Calculated properties

At the DFT (PBE) level, VAlO₃ (space group R3c) (ferromagnetically ordered) shows a lattice parameter along the a axis of 4.947 Å, a lattice constant c of 13.46 Å, a ρ of 4.396 g/cm3 and a mean nearest-neighbour (NN) spacing of 1.900 Å.
According to r2SCAN meta-GGA, ThCu₂Sn₂ (space group P4/nmm) has a lattice parameter along the a axis of 4.441 Å, a lattice constant c of 10.54 Å, a ρ of 9.532 g/cm3, a mean nearest-neighbour (NN) spacing of 2.715 Å, a minimum first-shell distance around Th of 3.354 Å and a d_max from Th to its first coordination shell of 3.531 Å.
At the DFT (PBEsol) level, C₃Si (space group P4̄m2) ((001) plane strained biaxially by +1%) shows a lattice parameter along the a axis of 2.810 Å, a lattice constant c of 4.079 Å, a ρ of 3.305 g/cm3, a mean nearest-neighbour (NN) spacing of 1.695 Å, a minimum first-shell distance around Si of 1.833 Å and a d_max from Si to its first coordination shell of 1.833 Å.
According to r2SCAN meta-GGA, HCrO₂ (space group Cmcm) has a lattice parameter along the a axis of 2.995 Å, a lattice constant b of 11.53 Å, a lattice constant c of 3.898 Å, a ρ of 4.194 g/cm3, a mean nearest-neighbour (NN) spacing of 1.596 Å and a smallest separation between any chromium atom and another atom of 1.982 Å. In experiments on HCrO2 (bracewellite, Pnma), the density is 4.286 g/cm³ (X-ray density).
At the DFT (PBE) level, ErNdFeAs₂ (space group C2/m) shows a lattice parameter along the a axis of 10.95 Å, a lattice constant b of 4.134 Å, a lattice constant c of 10.70 Å and a lattice parameter β (conventional cell) of 120.5 degrees.
At the DFT (PBEsol) level, L10 NiCu ((001) plane strained biaxially by -1.6%) shows a lattice parameter along the a axis of 2.427 Å, a lattice constant c of 3.623 Å, a ρ of 9.510 g/cm3, a mean nearest-neighbour (NN) spacing of 2.427 Å, a minimum first-shell distance around Ni of 2.427 Å and a d_max from Ni to its first coordination shell of 2.495 Å.
At the DFT (PBEsol) level, wurtzite MgTe (space group P63mc) (-1.2% biaxial strain in the (0001) plane) shows a lattice parameter along the a axis of 4.507 Å, a lattice constant c of 7.497 Å, a ρ of 3.825 g/cm3, a mean nearest-neighbour (NN) spacing of 2.773 Å, a minimum first-shell distance around Mg of 2.773 Å and a d_max from Mg to its first coordination shell of 2.789 Å. When unstrained MgTe (P63mc) is measured, a = 4.54, c = 7.395 Å. When unstrained MgTe (hexagonal, P63mc) is measured, the density is 3.86 g/cm³.
According to DFT (PBE), ZrTiSi4 (space group F222) has a lattice parameter along the a axis of 4.972 Å, a lattice constant b of 8.512 Å, a lattice constant c of 8.794 Å, a ρ of 4.487 g/cm3, a mean nearest-neighbour (NN) spacing of 2.607 Å and a minimum first-shell distance around Ti of 2.639 Å.
According to DFT (PBE), Ge2SiN4 (space group R3m) (-0.75% biaxial strain in the (0001) plane) has a lattice parameter along the a axis of 5.714 Å, a lattice constant c of 14.11 Å, a ρ of 5.727 g/cm3, a mean nearest-neighbour (NN) spacing of 1.873 Å, a minimum first-shell distance around Si of 1.803 Å and a d_max from Si to its first coordination shell of 1.946 Å.
At the PBE+U level, Na₂CaFeF₇ (space group Ima2) shows a lattice parameter along the a axis of 11.22 Å, a lattice constant b of 7.654 Å and a lattice constant c of 7.921 Å.
According to r2SCAN meta-GGA, ordered Ge₀.₅Si₀.₅ZrO₄ (space group Cmm2) (Cmm2-ordered, unlike-pair fraction 60%) has a lattice parameter along the a axis of 6.436 Å, a lattice constant b of 6.484 Å, a lattice constant c of 6.096 Å, a ρ of 5.368 g/cm3 and a mean nearest-neighbour (NN) spacing of 1.872 Å.
At the DFT (PBEsol) level, CoNiGeSi (space group Pmc2₁) (under uniaxial strain of -4.5% in the [100] direction) shows a lattice parameter along the a axis of 3.082 Å, a lattice constant b of 5.896 Å, a lattice constant c of 5.337 Å, a ρ of 7.478 g/cm3, a mean nearest-neighbour (NN) spacing of 2.285 Å and a minimum first-shell distance around Co of 2.294 Å.
According to DFT (PBE), Hf2Ti3N5 (space group I4/mmm) (+3.6% uniaxial strain along [001]) has a lattice parameter along the a axis of 3.089 Å, a lattice constant c of 22.66 Å, a ρ of 8.766 g/cm3, a mean nearest-neighbour (NN) spacing of 2.153 Å, a minimum first-shell distance around N of 2.093 Å and a d_max from N to its first coordination shell of 2.457 Å.
According to rVV10, FeOCl (space group P2/c) (-0.5% uniaxial strain along [100]) has a lattice parameter along the a axis of 3.393 Å, a lattice constant b of 7.811 Å, a lattice constant c of 4.952 Å, a ρ of 3.669 g/cm3, a mean nearest-neighbour (NN) spacing of 2.066 Å and a minimum first-shell distance around Cl of 2.368 Å. In the lab, unstrained FeOCl (Pmmn) shows a density of 3.606 g/cm³ (single crystal, X-ray density).
According to DFT (PBE), LaNi3In2 (space group P-62m) has a lattice parameter along the a axis of 9.381 Å and a lattice constant c of 4.337 Å.
At the r2SCAN meta-GGA level, a two-dimensional crystal of ordered Hf₀.₆Zr₀.₄S₂ (uniaxial ε = +0.5% along the shortest lattice translation) shows a lattice parameter along the a axis of 3.678 Å, a lattice constant b of 31.66 Å, a mean nearest-neighbour (NN) spacing of 2.547 Å, a z_max − z_min of the atomic positions of 2.886 Å, a minimum first-shell distance around Hf of 2.537 Å and a d_max from Hf to its first coordination shell of 2.549 Å.
At the DFT (PBE) level, Zn₃P₂O₈ (space group C2/c) shows a lattice parameter along the a axis of 8.344 Å, a lattice constant b of 5.659 Å, a lattice constant c of 15.61 Å, a ρ of 3.591 g/cm3, a mean nearest-neighbour (NN) spacing of 1.637 Å and a lattice parameter β (conventional cell) of 104.3 degrees. Experiment gives it a = 8.14, b = 5.63, c = 15.04 Å (on the paper's own axes) and a density of 3.83 g/cm³ (monoclinic).
According to DFT (PBEsol), O3-NaCrO₂ (remark: not the ground state) has a lattice parameter along the a axis of 2.986 Å, a lattice constant c of 15.78 Å, a ρ of 4.375 g/cm3, a mean nearest-neighbour (NN) spacing of 2.093 Å, a minimum first-shell distance around Cr of 2.007 Å and a d_max from Cr to its first coordination shell of 2.007 Å. When it is measured, a = 2.975, c = 15.968 Å.
According to DFT (PBE), ordered K₀.₅Li₀.₅HO (space group Pm) ((100) plane strained biaxially by -2%) has a lattice parameter along the a axis of 4.298 Å, a lattice constant b of 3.537 Å, a lattice constant c of 5.425 Å, a ρ of 1.689 g/cm3, a mean nearest-neighbour (NN) spacing of 1.403 Å and a minimum first-shell distance around H of 0.969 Å.
According to r2SCAN meta-GGA, ordered Sn₀.₂₅Ge₀.₂₅Si₀.₅O₂ (space group C2) (under uniaxial strain of -0.8% in the [100] direction) has a lattice parameter along the a axis of 7.059 Å, a lattice constant b of 7.103 Å, a lattice constant c of 7.191 Å, a ρ of 3.459 g/cm3, a mean nearest-neighbour (NN) spacing of 1.660 Å and a minimum first-shell distance around Si of 1.623 Å.
At the DFT-LDA level, WTiV₂O₈ (space group Cmmm) shows a lattice parameter along the a axis of 6.472 Å, a lattice constant b of 6.527 Å, a lattice constant c of 5.701 Å, a ρ of 6.366 g/cm3 and a mean nearest-neighbour (NN) spacing of 1.915 Å.
At the r2SCAN meta-GGA level, Ag3Cu3Sn2 (space group Pm) (+2% uniaxial strain along [001]) shows a lattice parameter along the a axis of 4.825 Å, a lattice constant b of 4.507 Å, a lattice constant c of 6.107 Å, a ρ of 9.399 g/cm3, a mean nearest-neighbour (NN) spacing of 2.730 Å and a minimum first-shell distance around Sn of 2.691 Å.
At the r2SCAN meta-GGA level, TeSe₃ (space group P4/mmm) (under uniaxial strain of +1.6% in the [001] direction) shows a lattice parameter along the a axis of 5.757 Å, a lattice constant c of 3.018 Å, a ρ of 6.050 g/cm3, a mean nearest-neighbour (NN) spacing of 2.879 Å, a minimum first-shell distance around Se of 2.879 Å and a d_max from Se to its first coordination shell of 3.018 Å.
According to DFT (PBE), InGaAs2 (space group R-3m) (+0.8% biaxial strain in the (0001) plane) has a lattice parameter along the a axis of 3.976 Å, a lattice constant c of 19.08 Å, a ρ of 6.375 g/cm3, a mean nearest-neighbour (NN) spacing of 2.754 Å, a minimum first-shell distance around As of 2.713 Å and a d_max from As to its first coordination shell of 2.877 Å.
At the DFT (PBE) level, W₂TiRuO₈ (space group Pm) shows a lattice parameter along the a axis of 4.833 Å, a lattice constant b of 2.854 Å, a lattice constant c of 9.658 Å, a ρ of 8.036 g/cm3, a mean nearest-neighbour (NN) spacing of 1.936 Å and a lattice parameter β (conventional cell) of 90.83 degrees.
At the PBE+U level, CaLaNi2O5 (space group P4/mmm) shows a lattice parameter along the a axis of 3.884 Å and a lattice constant c of 7.662 Å.
At the DFT (PBEsol) level, rock-salt SnTe (space group Fm3̄m) shows a lattice parameter along the a axis of 6.275 Å, a ρ of 6.622 g/cm3 and a mean nearest-neighbour (NN) spacing of 3.137 Å. When it is measured, a = 6.323 Å (powder XRD) and the density is 6.45 g/cm³ (298 K).
At the DFT (PBEsol) level, SiGe (space group P63mc) (-3% biaxial strain in the (11-20) plane) shows a lattice parameter along the a axis of 3.851 Å, a lattice constant c of 12.49 Å, a ρ of 4.070 g/cm3, a mean nearest-neighbour (NN) spacing of 2.351 Å, a minimum first-shell distance around Si of 2.337 Å and a d_max from Si to its first coordination shell of 2.376 Å.
At the DFT (PBEsol) level, Pb₃ZrTi₂O₉ (space group Pm) ((001) plane strained biaxially by +1.5%) shows a lattice parameter along the a axis of 5.872 Å, a lattice constant b of 4.022 Å, a lattice constant c of 8.847 Å, a ρ of 7.871 g/cm3, a mean nearest-neighbour (NN) spacing of 2.016 Å and a minimum first-shell distance around Pb of 2.395 Å.
According to DFT (PBEsol), ordered Hf₀.₅Zr₀.₅Sn₀.₅Ge₀.₅O₄ (space group Pm) (under uniaxial strain of -1% in the [001] direction) has a lattice parameter along the a axis of 4.740 Å, a lattice constant b of 3.157 Å, a lattice constant c of 9.347 Å, a ρ of 6.995 g/cm3, a mean nearest-neighbour (NN) spacing of 1.996 Å and a minimum first-shell distance around Hf of 2.052 Å.
According to DFT (PBE), ZrTi₂MoN₄ (space group R3m) (P = 4.5 GPa) has a lattice parameter along the a axis of 3.064 Å, a lattice constant c of 30.08 Å, a ρ of 6.902 g/cm3, a mean nearest-neighbour (NN) spacing of 2.147 Å, a minimum first-shell distance around Ti of 2.107 Å and a d_max from Ti to its first coordination shell of 2.152 Å.
According to DFT (PBE), BaGe (space group Cmcm) has a lattice parameter along the a axis of 5.096 Å, a lattice constant b of 12.23 Å, a lattice constant c of 4.348 Å, a ρ of 5.146 g/cm3, a mean nearest-neighbour (NN) spacing of 3.074 Å and a minimum first-shell distance around Ge of 2.683 Å. When BaGe (Cmcm) is measured, a = 5.057, b = 11.942, c = 4.299 Å (on the paper's own axes).